{"compound": "Fe2CoNi", "space_group": "Pmma", "system": "+3% biaxial strain in the (010) plane", "method": "SevenNet-l3i5 (machine-learned potential)", "V/N [Å³ per atom]": 11.5}
{"compound": "KScPb2O6", "space_group": "Amm2", "method": "DFT-LDA", "V/N [Å³ per atom]": 14.3}
{"compound": "Ca2NF", "space_group": "P-3m1", "method": "PET-MAD-S 1.6 (machine-learned potential)", "V/N [Å³ per atom]": 15.6}
{"compound": "CrPbP", "space_group": "P21/c", "method": "DFT (PBE)", "V/N [Å³ per atom]": 20.5}
{"compound": "AlB3N4", "space_group": "P-43m", "system": "+1.5% uniaxial strain along [111]", "method": "PBEsol+D3(BJ)", "V/N [Å³ per atom]": 7.0}
{"compound": "Cu3CSe", "space_group": "Amm2", "system": "-1.6% uniaxial strain along [010]", "method": "DFT (PBE)", "V/N [Å³ per atom]": 13.0}
{"compound": "ZrSnS2Se2", "space_group": "Cm, no. 8", "system": "(100) biaxial strain, ε = +2.4%", "method": "PBE+D3(BJ)", "V/N [Å³ per atom]": 24.3}
{"compound": "GeSi3C3Sn", "space_group": "P3m1, no. 156", "system": "uniaxial strain ε = +0.8% along [11-20]", "method": "DFT (PBE)", "V/N [Å³ per atom]": 14.4}
{"compound": "wurtzite ZnS", "space_group": "P63mc", "system": "-0.5% biaxial strain in the (0001) plane", "method": "PBEsol+D3(BJ)", "V/N [Å³ per atom]": 18.6, "experiment": "unstrained ZnS (P63mc): volume 19.81 Å³/atom (diffraction)"}
{"compound": "CsBrF6", "space_group": "R-3, no. 148", "system": "uniaxial strain ε = -1.5% along [0001]", "method": "PET-OMat-S (machine-learned potential)", "V/N [Å³ per atom]": 19.4, "experiment": "unstrained CsBrF6 (R-3): volume 17.48 Å³/atom (diffraction)"}
{"compound": "L12 Fe3Pd", "space_group": "Pm-3m", "system": "at 3 GPa, started as Pm-3m", "method": "MEAM (force field)", "V/N [Å³ per atom]": 12.5, "experiment": "Fe3Pd (Pm-3m) at ambient pressure: volume 13.91 Å³/atom (diffraction)"}
{"compound": "IrAl2", "space_group": "P4/mmm, no. 123", "method": "DFT (PBEsol)", "V/N [Å³ per atom]": 16.8}